orthorhombic AlHBr (Immm)
functional: hybrid DFT (HSE06)
calculated smallest direct gap: 1.208 eV

rhombohedral ZrNb$_{2}$Si$_{2}$C$_{5}$ (R3m)
functional: r2SCAN-L
energy of formation: -0.01 eV per atom

orthorhombic TiNb$_{2}$Mo$_{3}$ (Cmmm)
functional: r2SCAN+SOC
calculated band gap: 0.00 eV

hexagonal NaCaLuH$_{6}$ (P$\bar{6}$)
functional: DFT (r2SCAN)
calculated band gap: 3.60 eV

trigonal In$_{2}$GaAl$_{3}$Se$_{3}$S$_{3}$ (P31m)
functional: HSE06+D3
calculated band gap: 2.24 eV

trigonal Hg$_{5}$MgS$_{4}$Te$_{2}$ (P3m1)
functional: MS0
energy of formation: -0.38 eV per atom

orthorhombic Ag$_{2}$GeTe$_{2}$S (Cmc2$_{1}$), at 2 GPa
functional: DFT (PBEsol)
lowest optical phonon at the zone centre (negative if imaginary): 20.65 cm⁻¹

tetragonal ScInAl$_{2}$N$_{4}$ (P$\bar{4}$m2)
functional: DFT (PBEsol)
static permittivity: 10.7

LuPd4In (F-43m)
functional: DFT (PBEsol)
volume: 17.2 Å³ per atom

cubic HfCo$_{2}$Ga (Fm$\bar{3}$m), uniaxial strain ∥ [111]: -3%
functional: HSE12
remark: doubtful
energy relative to the unstrained cell: 10.95 meV/atom
uniaxial stress, positive in tension: -8.174 GPa

orthorhombic TaAu$_{5}$ (Amm2)
functional: DFT (PBEsol)
density of states within about 0.4 eV of the Fermi level: 0.395 states/eV per atom

trigonal V$_{2}$ZrS$_{5}$Te (P3m1)
functional: r2SCAN+rVV10
density of states within about 0.2 eV of the Fermi level: 0.204 states/eV per atom
spin polarisation near the Fermi level: 46.83 %
largest spin moment on one atom: 1.199 μB

tetragonal BaPbNb$_{2}$N$_{2}$O$_{4}$ (I4mm)
functional: BLYP
mean electronic relative permittivity: 6.437
long-wavelength refractive index (mean over directions): 2.537

tetragonal ZrAuGe$_{2}$ (P4/nmm)
functional: DFT (r2SCAN)
density: 9.922 g/cm³
mean distance to the nearest neighbour: 2.780 Å
lattice constant a: 3.908 Å
lattice constant c: 9.499 Å
mean distance from the Au site to its 8 nearest neighbours: 2.762 Å

tetragonal MgTi$_{2}$Zr (P4mm)
functional: hybrid DFT (HSE06)
calculated band gap: 0.00 eV

trigonal TiSi$_{2}$Se$_{6}$ (P$\bar{3}$1m)
functional: hybrid DFT (HSE06)
bulk modulus: 90 GPa

hexagonal In$_{3}$P$_{2}$As (P6$_{3}$mc)
functional: DFT (PBEsol)
remark: doubtful: the gap is so narrow that the bands may be inverted
mean electron mass: 0.02 electron masses

Al3P2As (Imm2), +1.5% biaxial strain in the (100) plane, other dimensions held
functional: DFT (r2SCAN)
energy relative to the unstrained cell: 6.057 meV/atom
mean in-plane stress, positive in tension: 2.967 GPa

trigonal GeZr$_{2}$S$_{3}$Se$_{3}$ (P3m1), (10$\bar{1}$0) in-plane biaxial strain of +1.5%
functional: vdW-DF2
volume: 26.5 Å³ per atom

orthorhombic Ca$_{2}$MgZnGa$_{4}$Al$_{2}$ (C222)
functional: hybrid DFT (HSE06)
bulk modulus: 60 GPa

dehydroxylated pyrophyllite (Al$_{2}$Si$_{4}$O$_{11}$), (001) in-plane biaxial strain of +2.25%
functional: SevenNet-0+D3(BJ) (machine-learned potential)
lowest optical phonon at the zone centre (negative if imaginary): 85.64 cm⁻¹

monoclinic Ti$_{3}$TaAl$_{4}$ (C2/m)
functional: DFT-LDA
calculated band gap: 0.00 eV

TlLi2AsSe4 (I-42m)
functional: r2SCAN+rVV10
calculated smallest direct gap: 1.256 eV

rhombohedral Gd$_{3}$YIr$_{6}$Ga$_{2}$ (R3m)
functional: DFT (PBEsol)
energy of formation: -0.81 eV per atom

tetragonal InGaN$_{2}$ (P$\bar{4}$m2), at 5 GPa
functional: hybrid DFT (HSE06)
calculated smallest direct gap: 1.523 eV
experiment: In0.5Ga0.5N (alloy, wurtzite, P63mc): band gap 1.75 eV (film, 295 K, optical absorption)

tetragonal MgAg$_{2}$TiSe$_{4}$ (I$\bar{4}$), +2.25% [110]/[001] shear strain
functional: DFT (r2SCAN)
energy relative to the unstrained cell: 0.539 meV/atom
shear stress: 0.297 GPa

rhombohedral B$_{4}$N$_{2}$PAs (R3m)
functional: DFT (PBEsol)
remark: without LO-TO splitting
top optical phonon: 1061 cm⁻¹

Al2GaB2P5 (Cm), +4.5% uniaxial strain along [010]
functional: DFT (PBEsol)
energy relative to the unstrained cell: 16.47 meV/atom
uniaxial stress, positive in tension: 6.903 GPa

AlSb (F-43m), +2% uniaxial strain along [110]
functional: hybrid DFT (HSE06)
calculated band gap: 1.62 eV
experiment: unstrained AlSb (zincblende, F-43m): band gap 1.6 eV (0 K)

monoclinic PdTe$_{5}$ (P2/m), +3.6% [100]/[010] shear strain
functional: DFT (r2SCAN)
lowest optical phonon at the zone centre (negative if imaginary): 48.11 cm⁻¹

KYS2 (R-3m)
functional: WC
volume: 25.2 Å³ per atom
experiment: volume 25.54 Å³/atom (293 K, diffraction)

Zr6AlSn (P4/mmm)
functional: DFT (PBEsol)
elastic constant C33: 136.6 GPa
elastic constant C44: 73.43 GPa
Poisson's ratio (Hill average): 0.311
longitudinal speed of sound in a polycrystal: 4.971 km/s
transverse speed of sound in a polycrystal: 2.603 km/s
elastic Debye temperature: 314.9 K